{"compound": "TiO2-II", "system": "+3.6% [001]/[100] shear strain", "method": "HISS", "calculated E_gap [eV]": 4.93, "observed": "TiO2 (Pbcn): band gap = 3.18 eV (powder, nanostructure, valence-loss EELS and UV-VIS diffuse reflectance)"}
{"compound": "ZnCN2", "space_group": "R-3m", "system": "-0.8% biaxial strain in the (11-20) plane", "method": "PBEsol+U", "calculated E_gap [eV]": 2.20, "observed": "unstrained ZnCN2 (I-42d): band gap = 4.32 eV (indirect gap)"}
{"compound": "Mg2PbSeS2", "space_group": "C2/m", "method": "PBEsol", "calculated E_gap [eV]": 1.07}
{"compound": "Na2MgC2O6", "space_group": "R-3", "method": "optB88-vdW", "calculated E_gap [eV]": 4.35}
{"compound": "Ga4NAs2P", "space_group": "P3m1", "method": "r2SCAN", "calculated E_gap [eV]": 0.00}
{"compound": "TiV3", "space_group": "Fm-3m", "method": "LDA", "calculated E_gap [eV]": 0.00}
{"compound": "La2Au4ZnGaIn2", "space_group": "C222", "method": "PBEsol+SOC", "calculated E_gap [eV]": 0.00}
{"compound": "MgBe2S3", "space_group": "Cc", "method": "TPSSh", "calculated E_gap [eV]": 3.91}
{"compound": "In2Al4P3As3", "space_group": "P3m1", "system": "biaxial ε∥ = -2%, (0001) plane", "method": "HSE06", "calculated E_gap [eV]": 1.15}
{"compound": "Zn2Cu3Ge", "space_group": "R-3m", "system": "at the lattice parameters of Mg2Cu3Ge", "method": "LDA", "calculated E_gap [eV]": 0.00}
{"compound": "Cd2Zn3Te5", "space_group": "I-4m2", "system": "on the lattice of Mg2Zn3Te5", "method": "HSE06", "calculated E_gap [eV]": 1.92, "observed": "Cd0.4Zn0.6Te (alloy, zincblende, F-43m): optical gap = 1.7 eV (film, direct, thermally evaporated, annealed at 400 C in Ar, UV-VIS-NIR spectroscopy)"}
{"compound": "Li2ClI", "space_group": "I-42d", "system": "biaxial ε∥ = +3%, (001) plane", "method": "GW (G0W0 from r²SCAN)", "calculated E_gap [eV]": 6.91}
{"compound": "MgCN2", "space_group": "P6_3/mmc", "method": "HSE06", "calculated E_gap [eV]": 4.94}
{"compound": "K2TeI4", "space_group": "I4/mmm", "method": "HSE06", "calculated E_gap [eV]": 2.24}
{"compound": "Ca2Pd3", "space_group": "Immm", "method": "r2SCAN", "calculated E_gap [eV]": 0.00}
{"compound": "CrB-type NbB", "space_group": "Cmcm", "system": "+1.6% biaxial strain in the (001) plane, other dimensions held", "method": "AM05", "calculated E_gap [eV]": 0.00, "observed": "unstrained NbB (B_f, Cmcm): band gap = 0 eV (a metal, no gap)"}